Simulation summary

diamond (C) | DFT (r2SCAN) (remark: without LO-TO splitting) | highest zone-center phonon frequency 1322 cm⁻¹ [experimental value: highest zone-centre phonon 1332 cm⁻¹ (diamond, single crystal, T2g, Raman)]
KTlAl2Cl8 in Cmmm | PET-MAD-S 1.6 (machine-learned potential) (remark: without LO-TO splitting) | highest zone-center phonon frequency 382 cm⁻¹
MoS2, sheet, on the lattice of MoSe2 | MS2 (remark: without LO-TO splitting) | highest zone-center phonon frequency 460 cm⁻¹
CsBiO2 in R-3m | PBE+D3(BJ) (remark: without LO-TO splitting) | highest zone-center phonon frequency 372 cm⁻¹
AgTlTe in Pnma | PET-MAD-S 1.6 (machine-learned potential) (remark: without LO-TO splitting) | highest zone-center phonon frequency 129 cm⁻¹
CuPt-ordered GaAlAs2 in R3m | DFT (PBE) (remark: without LO-TO splitting) | highest zone-center phonon frequency 348 cm⁻¹
ZnCl2, ultrathin sheet | PET-MAD-S 1.6 (machine-learned potential) (remark: without LO-TO splitting) | highest zone-center phonon frequency 267 cm⁻¹
rock salt KF, +3.6% equibiaxial strain in (111), other strain components zero | DFT (PBE) (remark: without LO-TO splitting) | highest zone-center phonon frequency 137 cm⁻¹ [experimental value: unstrained KF (Fm-3m): highest zone-centre phonon 185.8 cm⁻¹]
fluorite-type CoSi2 in Fm-3m, -0.5% uniaxial strain along [111] | DFT (r2SCAN) (remark: without LO-TO splitting) | highest zone-center phonon frequency 352 cm⁻¹
CrNiB8 in C2/m | PET-OMat-S (machine-learned potential) (remark: without LO-TO splitting) | highest zone-center phonon frequency 895 cm⁻¹
Hf2CSi in R-3m | PET-OMat-S (machine-learned potential) (remark: without LO-TO splitting) | highest zone-center phonon frequency 565 cm⁻¹
PdAg3 in I4/mmm, -1.5% uniaxial strain parallel to [001] | EAM (force field) (remark: without LO-TO splitting) | highest zone-center phonon frequency 189 cm⁻¹